| Compound | Symmetry | System | experiment | Method | Remark | Result |
|---|---|---|---|---|---|---|
| MgZn2Se2Te | Cm | (010) surface, 8.3 Å film | - | GGA-PBEsol | - | calculated lowest direct bandgap 2.122 eV |
| ScInS3 | Cmc21 | sheet, 1 layer | - | HISS | - | calculated lowest direct bandgap 3.650 eV; direction-averaged hole mass m_h (harmonic mean) 0.419 m0 |
| LiI | Fm-3m | (110) surface, 4.2 Å film | bulk LiI (NaCl structure, Fm-3m): band gap 6.1 eV | GW (G0W0 from r2SCAN) | doubtful | calculated lowest direct bandgap 7.047 eV |
| SrCuS2 | Cmcm | (001) surface, 4.5 Å film | - | HSE | - | calculated lowest direct bandgap 1.271 eV |
| HgZn2S3 | P3m1, trigonal | - | - | HSE | - | calculated lowest direct bandgap 1.710 eV |
| MgCu2Se2 | - | (11-20) film, about 8 Å thick (on the ordered crystal's own axes), with Te for the outermost Se | - | HSE | - | calculated lowest direct bandgap 1.520 eV |
| GaNbO4 | Pnc2 | (110) surface, 8.5 Å film | - | GGA-PBEsol | - | calculated lowest direct bandgap 3.038 eV |
| (001) SnGe2 surface | I41/amd, tetragonal | 9.0 Å thick hydrogen-passivated film | - | HISS | - | calculated lowest direct bandgap 1.648 eV |
| red copper oxide | Cmcm, orthorhombic | - | Cu2O (Pn-3m): band gap 2.17 eV | LDA | - | calculated lowest direct bandgap 1.040 eV |
| SnGeO3 | R-3, rhombohedral | free-standing 2D crystal, N = 2 layers | - | HISS | - | calculated lowest direct bandgap 4.346 eV; direction-averaged hole mass m_h (harmonic mean) 1.539 m0 |
| Pb4SnSe4Te | Cm, monoclinic | - | Pb4SnSe4Te (alloy, Fm-3m): band gap 0.14 eV (300 K, handbook value) | r²SCAN | - | calculated lowest direct bandgap 0.532 eV |
| InGaTe2 | P-3m1, trigonal | - | - | HISS | - | calculated lowest direct bandgap 1.322 eV |
| (10-10) KCuCl2 surface | R-3m, rhombohedral | slab thickness = 9.8 Å | - | HSE | - | calculated lowest direct bandgap 2.460 eV |
| AgCd2AlS4 | I-42m, tetragonal | - | - | HSE | - | calculated lowest direct bandgap 2.496 eV |
| (11-20) burnt lime surface | P63/mmc, hexagonal | slab thickness = 9.9 Å | bulk CaO (Fm-3m): smallest direct gap 7.08 eV (assigned to Γ though others put the least direct gap at X, at an unstated temperature) | HSE | - | calculated lowest direct bandgap 3.654 eV |
| (110) antifluorite dimagnesium germanide surface | Fm-3m, cubic | slab thickness = 11.2 Å | bulk Mg2Ge (Fm-3m): smallest direct gap 1.64 eV | HSE | - | calculated lowest direct bandgap 0.657 eV |